We ran DFT (PBE) on Ga5AlN5Sb in Cm and found that its volume per atom is 14 Å³/atom.

We ran DFT (r2SCAN) on hexagonal V3Pb in P6_3/mmc ((0001) biaxial strain, ε = +1%) and found that its volume per atom is 16 Å³/atom. When unstrained V3Pb (Pm-3n) is measured, the volume is 15.04 Å³/atom (diffraction).

We ran GFN1-xTB (tight binding) on a nanosheet of PtZrTiS6 (strained +3% along both in-plane axes) and found that its calculated electronic band gap is 0.7 eV.

When tetragonal CoAgAl2 in P4/mmm is calculated with PET-OMat-S (machine-learned potential), the K_0 is 105 GPa.

We ran PET-MAD-S 1.6 (machine-learned potential) on Zr6Co7Al16 in Fm-3m (+1% uniaxial strain along [001]) and found that its energy relative to the unstrained structure is 0.680 meV/atom and its applied uniaxial stress (σ > 0 for tension) is 0.941 GPa.

When Na2Be3S4 in P-6m2 (-1.2% biaxial strain in the (0001) plane) is calculated with DFT (PBEsol), the electron effective mass is 0.55 m_0.

When hexagonal Rb5CuSe3 in P-62m ((11-20) biaxial strain, ε = +3%) is calculated with DFT (PBE), the a is 9.256 Å, the unit-cell parameter c is 5.345 Å, the ρ is 3.136 g/cc, the avg. NN distance r_NN is 3.012 Å, the shortest Rb nearest-neighbour distance is 3.349 Å and the distance from rubidium to the furthest atom in its first coordination sphere is 3.633 Å.

When Ni6CdAlC2 in P4/mmm is calculated with MACE-MPA-0 (machine-learned potential), the formation enthalpy is -0.1 eV/atom.